Simulation summary

- Heusler LiNi₂Sn, -2% biaxial strain in the (110) plane: PET-OMAD-S (machine-learned potential) cell volume per atom 12.6 Å^3/atom; vs lab value: unstrained LiNi2Sn (Fm-3m): volume 13.25 Å³/atom (diffraction)
- NbMoS₃Se [#156]: PBE+D3(BJ) cell volume per atom 18.5 Å^3/atom
- RbAgGeF₆ [#156]: vdW-DF (remark: doubtful: it relaxed to a cell whose proportions differ from the given one's by over 8%) cell volume per atom 16.3 Å^3/atom
- NbRuS4 [P21/c], at 5 GPa: PET-OMat-S (machine-learned potential) cell volume per atom 16.4 Å^3/atom
- rocksalt silver fluoride: PBE+D3 cell volume per atom 15.8 Å^3/atom; vs lab value: volume 14.89 Å³/atom (diffraction)
- CsKGe₂Br₆ [#6]: r2SCAN meta-GGA cell volume per atom 36.5 Å^3/atom
- Cu₂Al₃ [#166]: DFT (PBEsol) cell volume per atom 13.9 Å^3/atom
- half-Heusler ZrCoSb [#216]: DFT-LDA cell volume per atom 17.7 Å^3/atom
- PdNi₃Ge₂Si₂ [#6]: PET-OMat-S (machine-learned potential) cell volume per atom 13.7 Å^3/atom
- HfZrSe₄ [#166]: DFT (PBEsol) cell volume per atom 21.1 Å^3/atom
- Fe₂Co₄InAl [#166], +3.6% biaxial strain in the (0001) plane: DFT (PBE) cell volume per atom 13.1 Å^3/atom
- LiNiAl₂ [#225], at 4 GPa: MACE-MPA-0 (machine-learned potential) cell volume per atom 12.2 Å^3/atom
- CaSrO4 [C2/m]: DFT (PBEsol) cell volume per atom 13.4 Å^3/atom
- HfTi3Si4 [Pm]: r2SCAN meta-GGA cell volume per atom 15.3 Å^3/atom
- K₂SeBr₆ (potassium hexabromoselenate) [#225], at 1 GPa: r2SCAN meta-GGA cell volume per atom 30.4 Å^3/atom; vs lab value: K2SeBr6 (Fm-3m) at ambient pressure: volume 30.91 Å³/atom (diffraction)
- TiIn [P4/mmm], +0.75% uniaxial strain along [100]: SevenNet-0 (machine-learned potential) cell volume per atom 19.2 Å^3/atom
- MoWSe4 [P-6m2]: rev-vdW-DF2 cell volume per atom 20.6 Å^3/atom
- WMo2Pt6 [C2/m]: DFT (PBEsol) cell volume per atom 14.9 Å^3/atom
- Cd3SiGe2N6 [C2/m]: DFT (PBEsol) cell volume per atom 10.6 Å^3/atom
- V₂Nb₃Ta₂C₇ [#160], -2% uniaxial strain along [0001]: DFT (PBEsol) cell volume per atom 10.3 Å^3/atom
- WHfSSe3 [P3m1]: r²SCAN+D3(BJ) cell volume per atom 21.9 Å^3/atom
- In₅Sb₃As₂ [#119], -2.25% biaxial strain in the (001) plane: PET-OMat-S (machine-learned potential) cell volume per atom 33.0 Å^3/atom
- zincblende indium phosphide: DFT (PBE) cell volume per atom 26.4 Å^3/atom; vs lab value: volume 25.27 Å³/atom (diffraction)
- Ge7Si3 [R3m]: DFT (PBEsol) cell volume per atom 22.0 Å^3/atom
- ZnSnF₆ (zinc hexafluorostannate) [#6], -3% biaxial strain in the (100) plane: PET-OMAD-S (machine-learned potential) cell volume per atom 12.4 Å^3/atom; vs lab value: unstrained ZnSnF6 (R-3): volume 13.55 Å³/atom (diffraction)
- AgCo₇O₈ [#166], +1.5% uniaxial strain along [0001]: DFT (PBE) cell volume per atom 9.8 Å^3/atom
- Al₂Co [#123]: optB86b-vdW cell volume per atom 14.8 Å^3/atom
- rhombohedral barium titanate, at 3 GPa: DFT-LDA cell volume per atom 12.2 Å^3/atom; vs lab value: BaTiO3 (R3m) at ambient pressure: volume 12.84 Å³/atom (diffraction)
- B20 nickel monosilicide, +2.4% uniaxial strain along [111]: DFT (PBEsol) cell volume per atom 11.2 Å^3/atom; vs lab value: unstrained NiSi (Pnma): volume 12.09 Å³/atom (diffraction)
- Hf3NbO8 [I-42m], -0.5% uniaxial strain along [001]: MACE-MPA-0 (machine-learned potential) cell volume per atom 11.2 Å^3/atom
- 2H-aluminum phosphide: DFT (PBEsol) cell volume per atom 20.5 Å^3/atom
- Ta₂O₅ (tantalum pentoxide) [#65], -1% uniaxial strain along [010]: DFT-LDA cell volume per atom 13.4 Å^3/atom; vs lab value: unstrained Ta2O5 (Pmmm): volume 12.73 Å³/atom (diffraction)